{"formula": "1T-tantalum diselenide", "case": "isolated sheet, thickness of 4 layers", "xc": "optB88-vdW", "work function Φ [eV]": 4.99, "experimental value": "TaSe2 (P63/mmc): work function 5.5 eV (film, 4 layers, in-situ ultraviolet photoemission)"}
{"formula": "RhPd", "sg": "P4/mmm, #123", "case": "(1 1 0) facet, t_film = 11.5 Å", "xc": "PBEsol", "work function Φ [eV]": 5.20}